Simulation summary

[HSE06 hybrid DFT] trigonal GaSc2F9 (space group No. 164): computed energy band gap = 9.03 eV
[HSE06 hybrid DFT] orthorhombic InS (space group No. 58), +1.5% uniaxial strain along [001]: electron effective mass = 0.47 mₑ [experiment: unstrained InS (orthorhombic, Pnnm): electron mass 0.4 m_e]
[PBEsol+D3(BJ)] triclinic C14H22Cl2Cu2N4O2 (space group No. 2): computed min. direct gap = 0.907 eV
[r2SCAN meta-GGA] trigonal SnInO3 (space group No. 162), -2.4% biaxial strain in the (0001) plane, other dimensions held: median of the optical transition energies = 7.265 eV, strain energy Es = 16.75 meV per atom, mean in-plane normal stress in the tension-positive convention = -6.411 GPa
[rev-vdW-DF2] Sn3S3Se2Te (space group P3m1): formation energy per atom = -0.35 eV atom⁻¹
[rVV10] cubic NiMnFe2 (space group No. 225), on the lattice of Fe2MnPt: DOS near EF (about ±0.2 eV) = 1.326 states/eV per atom, Fermi velocity averaged over the Fermi surface = 1.587 10⁵ m/s, DOS spin polarization near EF = -37.26 %, largest local spin magnetic moment μ_spin = 2.762 μ_B
[PET-OMat-S (machine-learned potential)] orthorhombic GaCd2CuS4 (space group No. 31) (remark: without LO-TO splitting): ω_max(Γ) = 330 1/cm
[r2SCAN meta-GGA] rhombohedral BiIn5Au6 (space group No. 155), +3% uniaxial strain along [1-100]: computed energy band gap = 0.00 eV
[r2SCAN meta-GGA] rhombohedral Be2KBO3F2 (space group No. 167): a-axis lattice constant = 4.430 Å, c lattice constant = 36.86 Å, density ρ = 2.447 g/cm³, average nearest-neighbor distance = 1.591 Å, shortest B–neighbor distance in the first coordination shell = 1.371 Å, maximum distance from B to its first-shell neighbors = 1.371 Å [experiment: a = 4.42, c = 37.487 Å (291 K, diffraction); Be2KBO3F2 (R32): density 2.4 g/cm³ (single crystal)]
[B3LYP] orthorhombic Hg2CdMgSe4 (space group No. 25): computed min. direct gap = 1.313 eV
[ADP (force field)] Nb (space group Im-3m): Voigt–Reuss–Hill shear modulus = 52.36 GPa, isotropic Young's modulus in the Voigt–Reuss–Hill (VRH) scheme = 141.0 GPa, elastic stiffness constant C11 = 225.7 GPa, elastic stiffness constant C12 = 117.0 GPa, elastic stiffness constant C44 = 51.06 GPa, isotropic Poisson ratio (VRH) = 0.347 [experiment: shear modulus 37.2 GPa (293 K, isotropic aggregate), Young's modulus 105 GPa (293 K, isotropic aggregate), C11 246 GPa (single crystal, 300 K), C12 135 GPa (bcc), C44 29 GPa (bcc, single crystal, 300 K, adiabatic), Poisson's ratio 0.397 (bcc, 298 K)]
[r2SCAN meta-GGA] tetragonal ZnBaSb2 (space group No. 129), +1.6% biaxial strain in the (001) plane (remark: doubtful): DOS near EF (about ±0.2 eV) = 0.125 states/eV per atom
[PET-MAD-S 1.6+D3(BJ) (machine-learned potential)] trigonal Al2Ca2Se5 (space group No. 164): formation energy per atom = -1.55 eV atom⁻¹
[EAM (force field)] Ta7Pd6 (space group R-3m): Voigt–Reuss–Hill shear modulus = 41.40 GPa, isotropic Young's modulus in the Voigt–Reuss–Hill (VRH) scheme = 115.9 GPa, elastic stiffness constant C11 = 274.5 GPa, elastic stiffness constant C12 = 166.6 GPa, elastic stiffness constant C13 = 151.2 GPa, elastic stiffness constant C33 = 256.6 GPa
[HSE06 hybrid DFT] tetragonal Co2B (space group No. 140): DOS near EF (about ±0.4 eV) = 0.230 states/eV per atom, DOS spin polarization near EF = -27.14 %, Voigt–Reuss–Hill shear modulus = 127.6 GPa, isotropic Young's modulus in the Voigt–Reuss–Hill (VRH) scheme = 329.6 GPa, elastic stiffness constant C11 = 463.6 GPa, elastic stiffness constant C12 = 161.3 GPa
[HSE06 hybrid DFT] cubic GaLiK2F6 (space group No. 225): V/N = 12.8 Å^3/atom
[SevenNet-l3i5 (machine-learned potential)] B2 AlFe, +1% uniaxial strain along [110]: strain energy Es = 1.008 meV per atom, uniaxial tensile stress (negative in compression) = 2.718 GPa
[HSE06 hybrid DFT] monoclinic Sn4AuP2 (space group No. 12): V/N = 24.8 Å^3/atom
[GGA-PBEsol] Ti2Sb (space group Pnma): DOS near EF (about ±0.4 eV) = 0.937 states/eV per atom
[r2SCAN meta-GGA] cubic InMn4BaO7 (space group No. 216): density ρ = 5.286 g/cm³, average nearest-neighbor distance = 2.087 Å, a-axis lattice constant = 9.019 Å, average Mn-site bond length (4 nearest neighbors) = 1.977 Å
[PBEsol+SOC] tetragonal Fe2USi2 (space group No. 139): net magnetization = 0.02 μB per atom
[mBJ] tetragonal WO3 (space group No. 113), +1.5% shear strain between [110] and [001]: electron effective mass = 0.47 mₑ [experiment: unstrained WO3 (P21/c): electron mass 0.9 m_e (298 K, approximate value)]
[SevenNet-0 (machine-learned potential)] orthorhombic IrRuO4 (space group No. 31), +2.4% biaxial strain in the (001) plane, other dimensions held: strain energy Es = 21.80 meV per atom, mean in-plane normal stress in the tension-positive convention = 12.67 GPa
[GGA-PBEsol] tetragonal GaAl2Mg (space group No. 119): formation energy per atom = -0.02 eV atom⁻¹